Calculated properties

HSE03 predicts that orthorhombic Hf₂N₂S (Immm) has a calculated smallest direct gap of 2.942 eV.

HSE gives rhombohedral B₂PN (R3m) a calculated smallest direct gap of 2.396 eV.

PET-OMat-S (machine-learned potential) gives tetragonal MnCo₃Ga₄ (P4/mmm) (uniaxially strained by +3% along [001]) (remark: doubtful: it relaxed to a cell whose proportions differ from the given one's by over 8%; without LO-TO splitting) a highest zone-center phonon frequency of 243 cm⁻¹.

r²SCAN predicts that tetragonal SrCa₂NSb (P4/mmm) has a mean electron effective mass of 0.20 electron masses.

r²SCAN predicts that monoclinic Sn₇Ge₆PbSi₂ (Pm) has a density of states within about 0.4 eV of the Fermi level of 0.079 states/eV per atom and an energy of mixing from Sn7Ge6Si3 and Sn7Ge6Pb3 in the Pm structure of 16.60 meV/atom.

HSE gives cubic Hf₃Zn (Pm3̄m) (remark: without LO-TO splitting) a highest zone-center phonon frequency of 144 cm⁻¹.

In the lab, unstrained LuH2 (Fm-3m) shows a band gap of 0 eV (a metal, no gap). rSCAN gives fluorite-type lutetium dihydride ([001]–[110] shear strain: +3%) a calculated band gap of 0.00 eV.

GGA-PBEsol predicts that trigonal LaZrPd₂Ge₂ (P3̄m1) (same cell size and shape as LaZrNi₂Ge₂) has a lowest optical phonon at the zone centre (negative if imaginary) of -77.28 cm⁻¹.

r²SCAN gives tetragonal YSc₂InN₄ (P4/mmm) (biaxially strained by +1% in the (001) plane) a strain normal to the (001) plane of -0.634 %.

GGA-PBEsol predicts that orthorhombic MgZn₃Se₃Te (Amm2) (biaxially strained by -3% in the (001) plane) (remark: without LO-TO splitting) has a highest zone-center phonon frequency of 303 cm⁻¹.

TPSS gives triclinic Al₂GaSbAs₂ (P1) an energy of mixing from Al2GaSb3 and Al2GaAs3 in the R3 structure of 17.29 meV/atom.

SOGGA predicts that orthorhombic Cd₇S₄Se₃ (Imm2) has a volume of 25.9 Å³ per atom.